Calculated properties

compound	space group	case	functional	remark	result	experiment
Ti2VSi2	P4/mbm	-	DFT-PBEsol	-	heat of formation -0.77 eV atom⁻¹	-
ordered SnTe0.5S0.5	P21/m	-	r²SCAN+rVV10	-	shear modulus μ 17 GPa; E 43 GPa	-
Sr2AlPN4	I-4	-	an estimate of Ce³⁺'s light (r²SCAN+U ΔSCF and a learned potential's force constants, scaled to measurement)	-	estimated E_em (Ce³⁺, 5d→4f) 2.43 eV	-
Mg4Zn2As2Te3	R-3m	-	r²SCAN+rVV10	-	bulk elastic modulus 60 GPa	-
orthorhombic GdScO3	-	-	DFT-r2SCAN	-	average volume per atom 12.5 A^3/atom	volume 12.47 Å³/atom (diffraction)
SrPtSi4O10	P4/ncc	-	DFT-HSE06	-	theoretical band gap E_g 5.03 eV	-
BaSrAlNbO6	F-43m	(110)-oriented surface	DFT-r2SCAN	may be polar	γ_surf 3.48 J/m^2	-
AuInSn	F-43m	-	DFT-r2SCAN	-	bulk elastic modulus 73 GPa	-
SrBeF4	I41/a	-	DFT-r2SCAN	-	theoretical density 3.90 g/cm³; energy relative to the most stable decomposition products 17 meV/atom; cohesive energy per atom 5.43 eV atom⁻¹	-
ZnAlSiN3	P21	-	DFT-r2SCAN	-	bulk elastic modulus 213 GPa	-
NaBa7Bi3Te3	R3	-	r²SCAN+rVV10	-	heat of formation -1.50 eV atom⁻¹	-
Ti6Ru6OsAl	R-3m	(01-18) surface	DFT-r2SCAN	-	γ_surf 3.09 J/m^2	-
VW4Pb	I4/mmm	-	DFT-r2SCAN	the magnetic order is undecided	magnetization M 0.00 μB per atom	-
CuAlF4	P21/c	-	DFT-r2SCAN	-	CO bond distance in the adsorbed state 1.130 angstrom	-
GaTaTe2	P-6m2	(0001)-oriented surface	DFT-r2SCAN	-	γ_surf 0.10 J/m^2	-
CsCl-type HfNi	-	-	DFT-r2SCAN	-	spin polarization of the current (negative for minority spin) 0.00 %; lowest intraband plasma frequency over all polarization directions 6.04 eV; largest principal value of the plasma frequency tensor 6.04 eV; resistivity–MFP product 7.2 10⁻¹⁶ Ω m²; best-axis resistivity scaling figure of merit ρ_0 × λ 7.2 10⁻¹⁶ Ω m²; worst-axis ρλ product 7.2 10⁻¹⁶ Ω m²	-
CaMg4Se5	I4/m	-	r²SCAN+rVV10	-	average volume per atom 21.4 A^3/atom	-
CsNaLiBi	P-3m1	-	r²SCAN+rVV10	-	shear modulus μ 10 GPa; E 24 GPa	-
Y2PdGa	P21/m	(10-2)-oriented surface	DFT-r2SCAN	-	work function φ 3.13 eV	-
AlPSeS3	P-4	(110)-oriented surface	HSE06, as a correction to r²SCAN+rVV10	-	ionization energy of the lowest-energy surface (HSE06) 7.26 eV; HSE06 electron affinity 4.51 eV	-
CaNiGe3	I4mm	-	DFT-r2SCAN	-	magnetization M 0.00 μB per atom	-
B2Te3O12	R-3m	-	DFT-HSE06	-	magnetization M 0.00 μB per atom	-
KB4CN3	Pmm2	-	DFT-HSE06	-	theoretical lowest direct bandgap 2.86 eV	-
AlCr3O6	R-3	-	DFT-r2SCAN	-	heat of formation -2.53 eV atom⁻¹	-
ZnBeF4	I41/amd	-	DFT-r2SCAN	-	magnetization M 0.00 μB per atom	-
Sc4NbC4	C2/m	-	DFT-r2SCAN	-	bulk elastic modulus 146 GPa	-
CuSi2P3	Cc	-	the study of doping limits (r²SCAN, against HSE06's band edges)	-	E_F − E_V at the p-type doping limit -0.48 eV; n-type pinning energy below the CBM -0.36 eV	-
TlAcTe2	R-3m	-	r²SCAN+rVV10	-	mean specific surface energy of the Wulff polyhedron 0.39 J/m^2; ECS flatness 1.61; Wulff shape elongation 1; particle sphericity from the Wulff construction 0.85; energy of formation for a particle 5 nanometres in size -1.193 eV atom⁻¹	-
Mg6Ge9N16	P1	-	r²SCANh	-	theoretical lowest direct bandgap 2.95 eV; theoretical density 4.63 g/cm³; energy relative to the most stable decomposition products 50 meV/atom	-
BaAc2GeSe2	Pmma	-	r²SCAN+rVV10	-	bulk elastic modulus 51 GPa	-
Ag2Mg3Cd2I12	P2/m	ion: Mn2+	r²SCAN+U, scaled to measurement	-	photoluminescence (PL) emission energy of divalent manganese from r2SCAN with a Hubbard U correction 1.82 eV	-
Li2FeO2	C2/m	-	r²SCAN+U	-	heat of formation -1.80 eV atom⁻¹	-